DFT results

1. ordered In0.75Al0.25P (I-42m), -2.4% biaxial strain in the (100) plane, other dimensions held: LDA theoretical band gap 1.2 eV [measured: In0.75Al0.25P (alloy, P63mc): band gap = 2.05 eV (nanostructure, 300 K, cathodoluminescence)]